Calculated properties

Fe2Pd5Pt (P4/mmm, #123) was studied in PET-OMat-S (machine-learned potential), where its enthalpy of formation equals -0.1 eV/atom.

Within GGA-PBEsol, an isolated sheet of Hf2S2Se4Ta (+0.75% biaxial strain in its plane) is found to have a mean distance to the closest neighbouring atom of 2.562 angstrom, a vertical distance between the top and bottom atoms of 3.237 angstrom, a shortest center-to-vertex distance in the Ta coordination polyhedron of 2.464 angstrom and a longest Ta–neighbour distance in the first coordination sphere of 2.610 angstrom.

Within rVV10, 2H-Se2W (P63/mmc, #194) (remark: without LO-TO splitting) is found to have a highest Γ-point phonon frequency of 290 1/cm. When it is measured, the highest zone-centre phonon is 310 cm⁻¹ (resonant Raman scattering).

FeKO3Rb2 (C2/m, #12) was studied in PBE+U, where its a-axis lattice constant equals 7.257 angstrom, its lattice parameter b equals 11.47 angstrom, its unit cell dimension c equals 7.106 angstrom and its lattice parameter β (conventional cell) equals 103.3 degrees.